| crystal | symmetry | case | functional | remark | result | observed |
|---|---|---|---|---|---|---|
| MgLa₄P₄O | P-43m, cubic | - | MACE-MPA-0 (machine-learned potential) | - | E_f -1.57 eV/atom | - |
| Sc3BN4 | I4/mmm | - | DFT-PBE | - | crystallographic density Dx 3.934 g cm⁻³; mean NN distance 1.887 angstrom; a-axis lattice constant 4.598 angstrom; cell parameter along the c axis 8.055 angstrom; average nearest-neighbor distance at the 6-coordinate B site 2.059 angstrom | - |
| Pb₂HfSnO₆ | P4/mmm, tetragonal | - | DFT-PBEsol | - | calculated energy band gap 2.34 eV | - |
| AgCuCoSn | F-43m, cubic | - | rSCAN | - | net magnetization 0.39 μB per atom | - |
| Pb2HfTiO6 | Amm2 | - | DFT-r2SCAN | - | a-axis lattice constant 7.959 angstrom; unit-cell parameter b 5.757 angstrom; cell parameter along the c axis 5.892 angstrom; crystallographic density Dx 9.062 g cm⁻³; mean NN distance 2.023 angstrom | - |
| BaPbNb₂O₆ | P4/mmm, tetragonal | - | DFT-r2SCAN | doubtful: it includes the strain energy of another functional's geometry | E_f -2.57 eV/atom | - |
| SrTi₂ZrO₆ | P4/mmm, tetragonal | - | DFT-PBEsol | - | mean density of states in a window of roughly ±0.2 eV centred on EF 0.482 states/eV per atom; Hill shear modulus 61.50 GPa; Hill Young's modulus EH 167.1 GPa; elastic modulus C11 346.1 GPa; elastic modulus C12 117.1 GPa; elastic modulus C13 117.3 GPa | - |
| FeO | P4₂/mmc, tetragonal | - | DFT-PBEsol | not the ground state | cell volume per atom 9.7 Å3/atom | FeO (R-3m): volume = 10.07 Å³/atom (8 K, diffraction) |
| CuP2SbSe6 | P-31c | +1.6% biaxial strain in the (11-20) plane | PBE+D3(BJ) | - | calculated energy band gap 0.54 eV | - |
| Ni8PI | P-4 | on the lattice of Pd8PI | DFT-PBE | - | mean density of states in a window of roughly ±0.2 eV centred on EF 1.436 states/eV per atom; spin polarisation in the vicinity of the Fermi level -63.33 %; max. atomic spin moment ms 0.524 μ_B | - |
| alpha-quartz SiO2 | P3221 | +2.4% uniaxial strain along [0001] | Tersoff (force field) | - | cell volume per atom 13.8 Å3/atom | unstrained SiO2 (P3121): volume = 12.56 Å³/atom (diffraction) |
| 2H-ZnSe | - | biaxial ε∥ = +3%, (0001) plane | vdW-DF-cx | without LO-TO splitting | ω_max(Γ) 216 cm^-1 | unstrained ZnSe (zinc blende, F-43m): highest zone-centre phonon = 205 cm⁻¹ (powder, 300 K, Raman scattering) |
| TaMoP₂Cl₂ | P-6m2, hexagonal | - | LDA (VWN) | - | mean density of states in a window of roughly ±0.2 eV centred on EF 0.658 states/eV per atom | - |
| Ta₃WC₄ | R-3m, rhombohedral | uniaxial [0001] strain of +1% | PET-MAD-S 1.6 (machine-learned potential) | - | cell volume per atom 10.9 Å3/atom | - |
| WVO4 | Cmmm | - | LDA+U | - | mean density of states in a window of roughly ±0.2 eV centred on EF 0.230 states/eV per atom; spin polarisation in the vicinity of the Fermi level 47.28 %; max. atomic spin moment ms 1.831 μ_B | - |
| MgCdHf₂O₆ | R3, rhombohedral | - | DFT-PBE | - | cell volume per atom 12.6 Å3/atom | - |